First-principles data

formula, symmetry, system, functional, remark, mean atomic volume [Å³/atom], experiment
trigonal Cu2ZnSiO4, "P-3m1, no. 164", -, DFT (PBE), -, 11, -
Ru2PAs, Pmc21, -, DFT (PBE), -, 15, -
rhombohedral BiSbSTe2, "R3m, no. 160", +1.2% isotropic strain within the (0001) plane, PBE+D3(BJ), -, 30, -
trigonal GaAlBN3, "P3m1, no. 156", -, r²SCAN+rVV10, -, 9, -
tetragonal CaFCl, "P4/nmm, no. 129", -0.75% isotropic strain within the (001) plane, MACE-MPA-0 (machine-learned potential), -, 17, unstrained CaFCl (P4/nmm): volume = 17.23 Å³/atom (diffraction)
rhombohedral HfZr2CrF12, "R-3m, no. 166", -, DFT (PBEsol), -, 18, -
trigonal Li2RhScO4, "P-3m1, no. 164", -, PET-OMAD-S+D3(BJ) (machine-learned potential), -, 12, -
orthorhombic Ag2Co2AlGaO6, "Pmm2, no. 25", -, DFT (PBE), not the ground state, 12, -
FeMoAs2, Pmn21, -4.5% biaxial strain in the (100) plane, DFT (PBE), -, 15, -
CdHg5Se6, P1, -, DFT (PBEsol), -, 25, -
ZnHgSSe, R3m, -1% biaxial strain in the (0001) plane, DFT (PBEsol), -, 24, -
bcc cobalt metal, -, -, DFT-LDA, -, 10, Co (Fm-3m): volume = 11.17 Å³/atom (diffraction)
trigonal Cd3S2Te, "P-3m1, no. 164", -, PET-MAD-S 1.6 (machine-learned potential), -, 23, -
orthorhombic GeSnO4, "Cmmm, no. 65", -, MACE-MPA-0 (machine-learned potential), -, 11, -
cubic Na2TaNbSe6, "Fm-3m, no. 225", at a pressure of 4 GPa, WC, -, 25, -
BaSrCoNiO5, Pmmm, at 6 GPa, DFT-LDA, -, 12, -
tetragonal NiAgCu2, "I-4m2, no. 119", -1.2% uniaxial strain parallel to [110], DFT (PBEsol), -, 12, -
orthorhombic VMoGeSi3, "Amm2, no. 38", -, r2SCAN meta-GGA, -, 13, -
SnGe7, Pmm2, +0.8% biaxial strain in the (001) plane, DFT (PBE), -, 26, -
hexagonal trilithium nitride, "P6/mmm, no. 191", -, DFT (PBEsol), -, 11, volume = 11.36 Å³/atom (diffraction)
tetragonal CSi5, "I-4m2, no. 119", -, DFT (PBEsol), -, 16, -
hexagonal Zn2AsI, "P-6m2, no. 187", at a pressure of 0.5 GPa, PET-OMat-S (machine-learned potential), -, 23, -
orthorhombic CdZnMn4O8, "F222, no. 22", +1.5% isotropic strain within the (001) plane, MACE-MPA-0 (machine-learned potential), doubtful, 12, -
cubic lead titanium oxide, "Pm-3m, no. 221", Pm-3m starting model, r2SCAN meta-GGA, -, 12, "PbTiO3 (P4mm): volume = 12.67 Å³/atom (158 K, diffraction)"